First-principles data

Compound  Symmetry  System  Theory  Result  lab value
copper zinc germanium selenide (Cu2ZnGeSe4)  I-4  -  revTPSS  cell parameter a 5.601 Å; length of lattice vector c 11.113 Å  a = 5.61 Å (X-ray diffraction)
CaB3O3(OH)5·4H2O  P21/c  -  r2SCAN0  volume per atom 8.3 Å3/atom  -
MnB4  P21/c  -  r2SCAN+rVV10  formation energy per atom -0.25 eV per atom  -
Pb2MnO4  P-421c  -  r2SCAN, corrected for spin-orbit coupling  calculated band gap E_g 1.72 eV  -
hexagonal sodium antimonide  -  -  vdW-DF2  formation energy per atom -0.53 eV per atom  formation enthalpy -219.5 kJ/mol (298 K)
vacancy-ordered double perovskite cesium hexabromostannate  Fm-3m  -  PBE0  calculated band gap E_g 3.43 eV  -
Cd4P2I3  Pbca  on the r2SCAN+rVV10 structure  PBE0  calculated smallest direct band-gap energy E_g,dir 3.04 eV  -
Heusler-type trimanganese silicide  -  -  DFT (r2SCAN)  volume per atom 11.3 Å3/atom  volume 11.71 Å³/atom (diffraction)